At the r2SCAN+U level, ReCu3Ba4O12 [I4/mmm, tetragonal] shows an enthalpy of formation of -1.93 eV atom⁻¹.
According to DFT (r2SCAN), Pa2Pb2O7 [Fd-3m, cubic] has a computed VBM–CBM gap of 1.65 eV.
According to DFT (r2SCAN), Ti2BiO [Cmcm] (remark: the magnetic order is undecided) has a net magnetization of 0.23 μB/atom.
At the hybrid DFT (HSE06) level, K2(NO2)(NO3) [P21/m] shows a computed VBM–CBM gap of 4.51 eV.
According to DFT (r2SCAN), In5Pt2Hf4 [P2/m, monoclinic] has an atomic volume of 21.1 Å3/atom.
At the DFT (r2SCAN) level, Bi2UO6 [P-3m1] shows a compression modulus of 161 GPa.
At the r2SCAN+rVV10 level, InCu2BS4 [I-4, tetragonal] shows a net magnetization of 0.00 μB/atom.
According to DFT (r2SCAN), GaCoMn2 [Imm2, orthorhombic] has an enthalpy of formation of -0.23 eV atom⁻¹.
According to DFT (r2SCAN), Ti5Si2Te2 [Cmce, orthorhombic] has a shear modulus of 69 GPa and a Young's modulus of 170 GPa.
At the DFT (r2SCAN) level, the (101) surface of Ta3Si2 [I-42m] shows a surface energy of 2.34 J m⁻².
Experiment gives Ta2O5 (phase not stated) a band gap of 4.2 eV (300 K). According to hybrid DFT (HSE06), Ta2O5 [Fm-3m, cubic] has a computed VBM–CBM gap of 4.76 eV.
According to DFT (r2SCAN), AlNaSi [P4/nmm, tetragonal] has a shear modulus of 28 GPa and a Young's modulus of 68 GPa.
According to r2SCAN+rVV10, AgCsTe [Pmma, orthorhombic] has an atomic volume of 39.7 Å3/atom.
At the HSE06 with spin-orbit coupling level, Al2MgGeAs4 [I-42m, tetragonal] shows a computed VBM–CBM gap of 1.74 eV.
At the HSE06 with spin-orbit coupling where it matters, at 300 K level, calcite-type InBO3 [R-3c] shows a HSE06 electron DOS mass of 0.46 mₑ.
At the hybrid DFT (HSE06) level, BiAs3O6 [P4332, cubic] shows a computed VBM–CBM gap of 4.50 eV.
According to DFT (r2SCAN), the (010) surface of WMoP2N2 [Pmc21] has a valence band maximum below the vacuum level of 5.30 eV.
At the hybrid DFT (HSE06) level, HgBa2Na2Po2Te [R-3m, rhombohedral] shows a computed VBM–CBM gap of 1.65 eV.
In experiments on ErSb (Fm-3m), the formation enthalpy is -218 kJ/mol (direct-reaction calorimetry). According to r2SCAN+rVV10, rock-salt ErSb [Fm-3m, cubic] has an enthalpy of formation of -1.35 eV atom⁻¹.
At the r2SCAN+U level, the neutral point defect V_O in W4Mn2K3Cs9O24 [P-1, triclinic] shows a vacancy-induced change in total magnetic moment of 2 Bohr magnetons.
At the DFT (r2SCAN) level, Hf3ScN4 [P-3m1, trigonal] shows a shear modulus of 184 GPa and a Young's modulus of 447 GPa.
At the DD-r2SCANH with spin-orbit coupling level, TiPbTeO6 [P312, trigonal] shows an excess of the smallest direct bandgap over the fundamental bandgap at the DD-r2SCANH level of 0.00 eV.
At the r2SCAN+rVV10 level, Sb4Si3O12 [I-43d, cubic] shows a STH binding energy of 0.44 eV and an energy of the self-trapped hole level above the valence band maximum of 1.41 eV.
At the DFT (PBEsol) level, Ta7Nb2Au4C6 [P2/m] shows a net magnetization of 0.00 μB/atom.
According to r2SCAN+rVV10, InDyS2 [R-3m, rhombohedral] has a ρ of 5.64 g cm⁻³ and an E_compound − E_competing phases of 72 meV atom⁻¹.
According to DFT (r2SCAN), In4Sc6Y2Ba2O3 [I4mm, tetragonal] has a ρ of 5.22 g cm⁻³, an E_compound − E_competing phases of 47 meV atom⁻¹, a cohesion energy of 4.66 eV atom⁻¹ and a Fermi-level density of states of 0.35 per eV per atom.
At the r2SCAN+U level, CdBaO2 [P3121, trigonal] shows a net magnetization of 0.00 μB/atom.
According to DFT (r2SCAN), KBa2O(PO4) [I4/mcm] has a shear modulus of 31 GPa and a Young's modulus of 80 GPa.
At the r2SCAN+rVV10 level, LiAlSiTe4 [I-4] shows a compression modulus of 27 GPa.
At the r2SCAN+rVV10 level, YBi3As4O16 [P-4, tetragonal] shows an atomic volume of 12.3 Å3/atom.
According to r2SCAN+D4, AlGeTe [R-3m] has a ρ of 4.45 g cm⁻³ and an E_compound − E_competing phases of -36 meV atom⁻¹.
At the r2SCAN+rVV10 level, a (001)-oriented surface of Ga3Co [P42/mnm, tetragonal] (spin polarisation off) shows a surface energy of 1.42 J m⁻².